SrZrO3 [#63] by WC → calculated direct band gap 3.569 eV
Ga3AlP4 [Pmm2], -3% uniaxial strain along [001], other dimensions held by PBE+D3(BJ) → calculated direct band gap 1.429 eV
Cr2O3 [#167] by PBE → calculated direct band gap 1.832 eV; vs measured: Cr2O3 (corundum, R-3c): smallest direct gap = 3.2 eV (film, 300 K, UV-Vis-IR absorption)
LaAgW2O8 [#12], -3% equibiaxial strain in (001), other strain components zero by HSE06@PBE → calculated direct band gap 4.873 eV
MgCdTe2 [#160] by r2SCAN → calculated direct band gap 1.832 eV
Mn2P2S3Se3 [R3], +1% biaxial strain in the (0001) plane by rev-vdW-DF2 → calculated direct band gap 1.004 eV
In3Al2GaSe4Te2, 2D form, uniaxially strained by +0.75% along a shortest lattice vector by PBEsol → calculated direct band gap 1.517 eV
ZrSiC2 [P3m1] by PBE → calculated direct band gap 0.744 eV
cuprite Cu2O, ε_biax = -0.75% in the (001) plane by GW (G₀W₀@PBE) → calculated direct band gap 1.124 eV; vs measured: unstrained Cu2O (Pn-3m): band gap = 2.17 eV (0 K)
BaMgTi2O6 [#25] by PBE → calculated direct band gap 3.017 eV
NaCsGeF6 [F-43m], on the lattice of NaTlGeF6 by PBEsol → calculated direct band gap 6.058 eV
ScInN2 [#166], ε_biax = +1% in the (0001) plane by LDA → calculated direct band gap 2.137 eV
BaSrHfTiO6 [#25], ε_biax = -1.5% in the (001) plane by optB88-vdW → calculated direct band gap 2.796 eV
Bi2InSbTe6, sheet, +1.5% biaxial strain in its plane by PBE → calculated direct band gap 0.870 eV
YAl3O6 [C2/m] by r2SCAN → calculated direct band gap 5.179 eV
TiSnS4 [P-3m1] by GW (G₀W₀@PBE) → calculated direct band gap 1.585 eV
Ba2SrWO6 [#148] by HSE06 → calculated direct band gap 4.460 eV
Ga6TeS2Se3 [#150] by HSE06@PBE → calculated direct band gap 1.762 eV
Cd2ZnF6 [#71] by rev-vdW-DF2 → calculated direct band gap 3.069 eV
beta-Ga2O3 [#12] by HSE06@PBE → calculated direct band gap 4.023 eV; vs measured: smallest direct gap = 4.9 eV (β, ARPES)
Sb4GaN5 [#160] by PBEsol → calculated direct band gap 0.526 eV
Mg2Zn2S3Se [#38], ε_biax = -1% in the (100) plane by HSE06@PBE → calculated direct band gap 3.217 eV
SrCaHf2O6 [Cmmm] by HSE06 → calculated direct band gap 5.379 eV
ZnTe by PBE0 → calculated direct band gap 3.088 eV; vs measured: band gap = 2.26 eV
InGaAl2O6 [#146], under uniaxial strain of +3% in the [11-20] direction by PBEsol → calculated direct band gap 2.917 eV
HfZrTe2Se2, 2D form by HSE06 (remark: doubtful: the step to a band edge, which was taken from another method's bands, may not hold here) → calculated direct band gap 0.301 eV
Si5GeN8 [#9] by PBE+D3(BJ) → calculated direct band gap 4.322 eV
WMo3S8 [#187], ε_biax = +1% in the (0001) plane by PBE0@PBE → calculated direct band gap 2.812 eV
wurtzite AlP [#186], ε_biax = -2.4% in the (11-20) plane by PBE0@PBE → calculated direct band gap 3.651 eV; vs measured: unstrained AlP (zincblende, F-43m): smallest direct gap = 3.63 eV (at zone centre, extrapolated to 0 K)
Ba2PbZr3O9 [#123], at a pressure of 5 GPa by LAK → calculated direct band gap 4.132 eV
Ga2S2Te [#109], ε_biax = +2.4% in the (001) plane by HSE06@PBE → calculated direct band gap 3.076 eV
LaYAlGaO6 [R3], +3% biaxial strain in the (0001) plane, other dimensions held by PBE0@PBE → calculated direct band gap 6.021 eV